Calculated properties

NbSnPb₂O₆ [P4/mmm, tetragonal], at 9 GPa by PET-OMat-S (machine-learned potential) => V/N 13.4 Å3/atom
Sr₂NaSiI [P4mm, tetragonal] by r²SCAN => V/N 43.4 Å3/atom
NbSi2C3 [P3m1] by rVV10 => V/N 11.2 Å3/atom
CuNi4GaSe8 [F-43m] by GGA-PBEsol => V/N 18.3 Å3/atom
InAlO3 [R3c], -0.75% uniaxial strain along [1-100] by PET-OMAD-S (machine-learned potential) => V/N 10.2 Å3/atom
GeSiS₂Se₂ [C2, monoclinic], -0.5% [001] uniaxial strain by PET-OMat-S (machine-learned potential) (remark: doubtful: it relaxed to a cell whose proportions differ from the given one's by over 8%) => V/N 26.6 Å3/atom
6H-ZnS [P6₃mc, hexagonal], -1.5% biaxial strain parallel to (0001) by PET-OMat-S (machine-learned potential) => V/N 19.8 Å3/atom; vs observed: unstrained ZnS (10-layer polytype, P63mc): volume = 19.76 Å³/atom (diffraction)
Nb₂PbLi₂O₇ [I4/mmm, tetragonal] by MACE-MPA-0 (machine-learned potential) => V/N 12.5 Å3/atom
Zn₂SeTe [R3m, rhombohedral], at 3 GPa by vdW-DF-cx => V/N 24.9 Å3/atom
Al [Fm-3m] by GGA-PBEsol => V/N 16.1 Å3/atom; vs observed: volume = 16.60 Å³/atom (diffraction)
Hg₂Cd₃S₂Te₃ [Cm, monoclinic], +1.5% biaxial strain parallel to (001) by DFT-LDA => V/N 29.4 Å3/atom
Zn₂SiO₄-II, -3% biaxial strain parallel to (001) by SevenNet-0 (machine-learned potential) => V/N 11.6 Å3/atom; vs observed: unstrained Zn2SiO4 (R-3): volume = 12.46 Å³/atom (diffraction)
FeRuBi₂O₆ [R3, rhombohedral], +2% biaxial strain parallel to (0001) by MACE-MPA-0 (machine-learned potential) => V/N 13.3 Å3/atom
PtFe [Pm3̄m, cubic] by rev-vdW-DF2 (remark: not the ground state) => V/N 14.0 Å3/atom; vs observed: PtFe (P4/mmm): volume = 13.70 Å³/atom (diffraction)
NbTa₃Se₁₆I₂ [F222, orthorhombic], +1% [001] uniaxial strain by GGA-PBEsol => V/N 26.0 Å3/atom
LuLaS₂Cl₂ [R3m, rhombohedral], at 6 GPa by GGA-PBE => V/N 22.9 Å3/atom
PdCo₂ [P3̄m1, trigonal] by EAM (force field) => V/N 12.6 Å3/atom
ScLuYLaO₆ [R3, rhombohedral] by PW91 => V/N 16.1 Å3/atom
AlIn₅Sb₄As₂ [Cm, monoclinic] by PET-OMAD-S (machine-learned potential) => V/N 31.3 Å3/atom
Al₄PAs₃ [Pmm2, orthorhombic], -2.4% biaxial strain parallel to (001) by r²SCAN => V/N 21.7 Å3/atom
Sc₃BTl [Pm3̄m, cubic] by DFT-LDA => V/N 19.2 Å3/atom; vs observed: volume = 18.47 Å³/atom (diffraction)
Al₃Cu₂AgO₆ [C2/m, monoclinic], -1.5% biaxial strain parallel to (001) by PET-OMAD-S (machine-learned potential) => V/N 10.1 Å3/atom
Zn2SSe [I-42m] by GGA-PBEsol => V/N 20.8 Å3/atom
NbSiC2 [P3m1] by GGA-PBE => V/N 12.4 Å3/atom
V₃Al₃As₈ [P6̄, hexagonal] by GGA-PBEsol => V/N 22.5 Å3/atom
Sb₂S₂Te [I4/mmm, tetragonal], at 2 GPa by GGA-PBE => V/N 25.2 Å3/atom
RuLaCa₂O₆ [R3̄, rhombohedral] by GGA-PBEsol (remark: not the ground state) => V/N 13.8 Å3/atom
Ti₂Pb₃SiO₉ [P4/mmm, tetragonal] by revPBE => V/N 12.1 Å3/atom
PbVS3 [Pm-3m] by r²SCAN => V/N 20.2 Å3/atom
Al₂YN₃ [P2₁/m, monoclinic] by PET-OMat-S (machine-learned potential) => V/N 10.9 Å3/atom
AlScN₂ [P3m1, trigonal] by revPBE => V/N 12.8 Å3/atom
Fe [I4/mmm, tetragonal], -1.6% [100] uniaxial strain by r²SCAN => V/N 11.2 Å3/atom; vs observed: unstrained Fe (Im-3m): volume = 11.70 Å³/atom (8 K, diffraction)